First-principles data

SevenNet-0+D3(BJ) (machine-learned potential) gives PZT 50/50 (space group P4/mmm) an energy of formation of -2.41 eV/atom.
r2SCAN meta-GGA gives double perovskite Cs2ScAgBr6 a mean electron mass of 0.53 m_e.
MACE-MPA-0 (machine-learned potential) gives Ca2ScRuO6 (space group C2/m) a shear modulus (Hill average) of 62.70 GPa, a Young's modulus (Hill average) of 165.1 GPa, a Poisson's ratio (Hill average) of 0.316, a longitudinal speed of sound in a polycrystal of 7.334 km/s, a transverse speed of sound in a polycrystal of 3.801 km/s and an elastic Debye temperature of 548.3 K.
MACE-MPA-0 (machine-learned potential) gives SnGe2SiSe8 (space group P-4) (-1% biaxial strain in the (100) plane) an energy relative to the unstrained cell of 0.781 meV/atom and a mean in-plane stress, positive in tension of -0.430 GPa.
HSE06 hybrid DFT gives Rb2MnH4 (space group I4/mmm) (remark: not the ground state; doubtful: it includes the strain energy of another functional's geometry) an energy of formation of -0.14 eV/atom.
In the lab, C18H10Br2N2O4 (P21/c) at ambient pressure shows a volume of 11.16 Å³/atom (300 K, diffraction). PET-MAD-S 1.6+D3(BJ) (machine-learned potential) predicts that C18H10Br2N2O4 (space group P2_1/c) (at 1 GPa) has a volume of 10.4 Å³/atom.
DD-r2SCANH predicts that In2Si2O7 (space group Fd-3m) (+1.8% shear strain between [001] and [110]) has a calculated band gap of 4.85 eV.
When unstrained Ag3PO4 (P-43n) is measured, the volume is 13.68 Å³/atom (diffraction). GGA-PBEsol predicts that cubic silver(I) phosphate (+0.8% uniaxial strain along [001]) has a volume of 13.3 Å³/atom.
GGA-PBEsol predicts that NaBrF6 (space group R-3m) (remark: doubtful: the cell is unstable against strain in DFT) has an elastic constant C11 of 0.10 GPa, an elastic constant C12 of 38.48 GPa, an elastic constant C13 of 18.45 GPa, an elastic constant C33 of 47.95 GPa and an elastic constant C44 of 6.20 GPa.
PBEsol+DMFT gives Mn3N2 (space group I4/mmm) (+2% biaxial strain in the (001) plane) (remark: not the ground state) a largest lasting moment of a d shell in the paramagnet of 3.698 μB and a largest instantaneous moment of a d shell of 3.871 μB.
r2SCAN+D3(BJ) gives carbon diselenide (space group P4_2/mnm) (at 4.5 GPa) a volume of 22.6 Å³/atom.
r2SCAN meta-GGA predicts that Rh3Au (space group Pm-3m) has an elastic constant C44 of 113.0 GPa, a Poisson's ratio (Hill average) of 0.339, a longitudinal speed of sound in a polycrystal of 4.997 km/s, a transverse speed of sound in a polycrystal of 2.468 km/s and an elastic Debye temperature of 336.9 K.
AM05 gives RhSbTe (space group Pmn21) a volume of 22.6 Å³/atom.
MS-PBEl gives Li7Cu (space group Pmmm) (remark: doubtful: it includes the strain energy of another functional's geometry) an energy of formation of 0.02 eV/atom.
GGA-PBEsol predicts that CoPt6In (space group P4/mmm) (remark: not the ground state) has a lowest optical phonon at the zone centre (negative if imaginary) of 76.72 cm⁻¹.
GGA-PBEsol gives La2CuN3 (space group Immm) a lattice constant a of 3.606 Å, a lattice constant b of 3.894 Å, a lattice constant c of 12.48 Å, a density of 7.266 g/cm³ and a mean distance to the nearest neighbour of 2.118 Å.